Hg1 Se4 Si1 Tl2 (I-42m) (sheared by +3.6% between the [110] and [001] axes) was studied in MVS, where its theoretical VBM–CBM gap equals 1.3 eV.
Within rVV10, titanium monofluoride (R-3m) is found to have a volume per atom of 13 A^3/atom.
S2 Se1 Te1 W2 (Cm) (+1% strain along the [001] axis, no transverse cell relaxation) was studied in rVV10, where its strain energy equals 1.164 meV/atom and its tension-positive uniaxial stress equals 1.724 GPa.
Within r2SCAN+SOC, ordered Ga0.25Al0.75Sb (Pmm2) is found to have a volume per atom of 29 A^3/atom.
Within DFT-r2SCAN, Pd3 Zn1 (P-6m2) (cell parameters taken from Cu3Zn) is found to have a resistivity–mean free path product in the basal plane of 5.544 10⁻¹⁶ Ω m² and a (ρλ)_c of 12.73 10⁻¹⁶ Ω m².
Ca6ZrSe8 (Fm-3m) (-0.75% biaxial strain in the (001) plane) was studied in PET-MAD-S 1.6 (machine-learned potential) (remark: without LO-TO splitting), where its ω_max(Γ) equals 273 cm^-1.
ordered Hf0.5Zr0.5O2 (I-4m2) (biaxially strained by -1.5% in the (001) plane) was studied in DFT-r2SCAN, where its strain energy equals 5.899 meV/atom and its average in-plane stress (tensile positive) equals -4.327 GPa.
Au1 Cs1 S1 (Cmcm) was studied in DFT-r2SCAN, where its a-axis length equals 7.046 Å, its b-axis lattice constant equals 8.513 Å, its unit-cell edge length c equals 6.802 Å, its density equals 5.892 g/cm3 and its nearest-neighbor distance averaged over all atoms equals 2.732 Å.
Ba1 Cl1 O2 Y1 (P4mm) was studied in DFT-HSE06, where its theoretical VBM–CBM gap equals 4.8 eV.
CdO (Fm-3m) (-0.8% biaxial strain in the (001) plane) was studied in TM, where its volume per atom equals 13 A^3/atom. In the lab, unstrained CdO (Fm-3m) shows a volume of 12.94 Å³/atom (diffraction).
wurtzite cadmium selenide (sheared by +2.25% between the [1-100] and [0001] axes) was studied in DFT-r2SCAN, where its strain energy equals 0.587 meV/atom and its shear stress component equals 0.289 GPa.
N1 O1 Sb1 Th2 (P3m1) was studied in LAK (remark: doubtful: it includes the strain energy of another functional's geometry), where its E_form equals -2.3 eV per atom.
Within WC, Bi1 Ta1 Ti2 (P4/mmm) is found to have a theoretical VBM–CBM gap of 0.0 eV.
Within DFT-r2SCAN, As1 Cd1 In1 S1 (R3m) is found to have a directional harmonic mean hole mass ⟨1/mh*⟩⁻¹ of 0.121 m_0.
chalcopyrite zinc germanium arsenide (I-42d) (biaxially strained by +1.2% in the (110) plane) was studied in PET-OMat-S (machine-learned potential) (remark: without LO-TO splitting), where its ω_max(Γ) equals 254 cm^-1. Experimentally, unstrained ZnGeAs2 (I-42d) has a highest zone-centre phonon of 276 cm⁻¹ (room-temperature micro-Raman).
Within HSE12, Sn4HgSeTe4 (R3m) is found to have a volume per atom of 31 A^3/atom.